First-principles data

Compound; Space group; System; Theory; Remark; Result; measured
SrPt2P2; I4/mmm, No. 139; -; RPA@r2SCAN; -; formation energy -0.70 eV per atom; -
beta′-molybdenum trioxide; -; at 1.5 GPa; DFT-HSE06; -; calculated band gap 2.98 eV; MoO3 (orthorhombic, Pnma) at ambient pressure: band gap = 3.03 eV (powder, UV-vis diffuse reflectance)
lithium pertechnetate; Cmcm, No. 63; -; BLYP; -; volume 14.7 Å³ per atom; -
SrSi4O9; C2, No. 5; -; MACE-MPA-0 (machine-learned potential); -; "shear modulus (Hill average) 80.66 GPa; Young's modulus (Hill average) 204.3 GPa; Poisson's ratio (Hill average) 0.266; longitudinal speed of sound in a polycrystal 8.372 km/s; transverse speed of sound in a polycrystal 4.725 km/s; elastic Debye temperature 697.5 K"; -
Ca2Zn4AlSi3; C222, No. 21; -; PET-OMat-S (machine-learned potential); -; volume 18.5 Å³ per atom; -
gadolinium cuprate; I4/mmm, No. 139; -2.4% uniaxial strain along [100]; PBEsol+DMFT; -; "largest lasting moment of a d shell in the paramagnet 0.219 μB; largest instantaneous moment of a d shell 0.788 μB; mass enhancement of the quasiparticles 1.941"; -
L12 Fe3Ga; -; +1% uniaxial strain along [110]; OFR2; -; net magnetic moment 1.75 μB per atom; -
AsS2; C2, No. 5; -; r2SCAN0; -; calculated smallest direct gap 4.001 eV; -
Fe6In2SnSb; P-6m2, No. 187; -; GAM; -; net magnetic moment 1.55 μB per atom; -
Au2GeO3; Imm2, No. 44; -; DFT-r2SCAN; -; "density 9.439 g/cm³; mean distance to the nearest neighbour 1.889 Å; lattice constant a 2.972 Å; lattice constant b 12.20 Å; lattice constant c 4.995 Å; mean distance from the Au site to its 3 nearest neighbours 2.347 Å"; -
MnGeBr4; C2/m, No. 12; -; DFT-HSE06; -; net magnetic moment 0.83 μB per atom; -
Cs2UBr6; Fm-3m; -; TM; doubtful; calculated band gap 0.00 eV; -